Calculated properties

Formula	Space group	Theory	Remark	Highest Γ-point phonon frequency [cm^-1]	observed
Rh2CoNi	C2/m, #12	DFT (PBEsol)	without LO-TO splitting	275	-
HfSSe	P21/m, #11	rVV10	without LO-TO splitting	298	-
SnTiO3	P21/m, #11	DFT (r2SCAN)	without LO-TO splitting	792	SnTiO3 (R-3): highest zone-centre phonon 706 cm⁻¹ (powder, 300 K, Raman)
CoSi2	I4/mcm, #140	DFT (PBEsol)	without LO-TO splitting	435	-